{"formula": "RuCoSi2", "sg": "P4/mmm", "xc": "DFT (LDA)", "formation enthalpy [eV atom⁻¹]": -0.58}
{"formula": "rhombohedral Al4C3", "case": "(0001)-plane biaxial strain: +1%", "xc": "MACE-MPA-0 (machine-learned potential)", "atomic volume [Å³/atom]": 11.8, "experiment": "unstrained Al4C3 (R-3m): volume = 11.42 Å³/atom (diffraction)"}